First-principles data

| Compound | Space group | Case | Theory | Remark | Computed band gap [eV] | observed |
|---|---|---|---|---|---|---|
| cubic perovskite SrTiO3 | - | - | GW (G₀W₀@LDA) | - | 3.38 | band gap = 3.25 eV (perovskite, ellipsometry) |
| BaSnF6 | R-3 | - | GW (G₀W₀@PBE) | - | 9.68 | - |
| In2GaAlO6 | P-6m2 | - | DFT-PBEsol | - | 1.80 | - |
| Cr3NiPb4 | P-3m1 | - | DFT-PBEsol | - | 0.00 | - |
| zincblende GaN | - | - | DFT (LDA) | - | 2.02 | band gap = 3.23 eV (β, 300 K, direct) |
| TiV2 | Fd-3m | uniaxial [111] strain of +1.5%, laterally clamped | optB88-vdW | - | 0.00 | - |
| Nb7Co6 μ phase | - | biaxially strained by +1.5% in the (0001) plane | DFT (LDA) | - | 0.00 | - |
| TiMo3Al2C2 | P3m1 | +2% uniaxial deformation along [0001] | DFT (LDA) | - | 0.00 | - |
| Sn2CO2 | I-4m2 | - | DFT (LDA) | doubtful: the gap is so narrow that the bands may be crossed or inverted | 0.07 | - |
| Si4C3Ge | P3m1 | under an applied pressure of 1.5 GPa | DFT-PBE | - | 0.00 | - |
| LaSe | Fm-3m | keeping the LaS lattice | DFT-PBE | - | 0.00 | unstrained LaSe (NaCl type, Fm-3m): band gap = 0 eV (a metal, no gap) |
| Ga3Sb3N4As2 | Cm | on the lattice of Ga3Al3N4As2 | DFT-PBE | - | 0.00 | - |
| ordered Ta0.2Nb0.8N | Amm2 | biaxially strained by +2.25% in the (001) plane | TPSS | - | 0.00 | - |
| ordered W0.5Mo0.5S3 | Amm2 | biaxially strained by +4.5% in the (001) plane | rVV10 | - | 0.00 | - |
| NaLiNb2O6 | R3 | under an applied pressure of 6 GPa | DFT-PBEsol | - | 3.19 | - |
| Sn3S4Se2 | P3m1 | - | HSE06@PBE | - | 1.42 | - |